Computed values

## monoclinic SnHfS4 (C2/c)
PET-OMAD-S (machine-learned potential) results
transverse elastic wave velocity in the polycrystal: 1.957 km/s
Debye temperature from elastic constants: 226.2 K

## monoclinic Ta2SnMnO8 (C2/m), antiferromagnetic order between adjacent (110) planes
LDA+U results
largest local magnetic moment (spin contribution): 4.468 μ_B

## zinc-blende indium nitride
rVV10 results
mean atomic volume: 16.4 A^3/atom
experiment: InN (P63mc): volume 15.39 Å³/atom (diffraction)

## trigonal Mo2SSeTe2 (P3m1)
HSE06 results
calculated smallest direct gap: 1.534 eV